PBE run on Mg5S4Se in R3m finished: density = 2.296 g/cm³, mean distance to the nearest neighbour = 2.474 Å, lattice constant a = 4.065 Å, lattice constant c = 49.85 Å, mean distance from the Mg site to its 4 nearest neighbours = 2.491 Å
PBEsol run on In2AlAs3 in P3m1 finished: density = 5.052 g/cm³, mean distance to the nearest neighbour = 2.542 Å, lattice constant a = 4.208 Å, lattice constant c = 10.32 Å, mean distance from the Al site to its 4 nearest neighbours = 2.513 Å
PBEsol run on Li3VO4 in Pmn21 finished: density = 2.695 g/cm³, mean distance to the nearest neighbour = 1.801 Å, lattice constant a = 6.282 Å, lattice constant b = 5.414 Å, lattice constant c = 4.918 Å, mean distance from the V site to its 4 nearest neighbours = 1.713 Å [lab value: a = 6.326, b = 5.446, c = 4.947 Å (diffraction, on the paper's own axes)]
PBEsol run on ordered Sb1.5P2.5Ga in R3m finished: density = 4.367 g/cm³, mean distance to the nearest neighbour = 2.474 Å, lattice constant a = 3.790 Å, lattice constant c = 60.48 Å, mean distance from the Sb site to its 4 nearest neighbours = 2.753 Å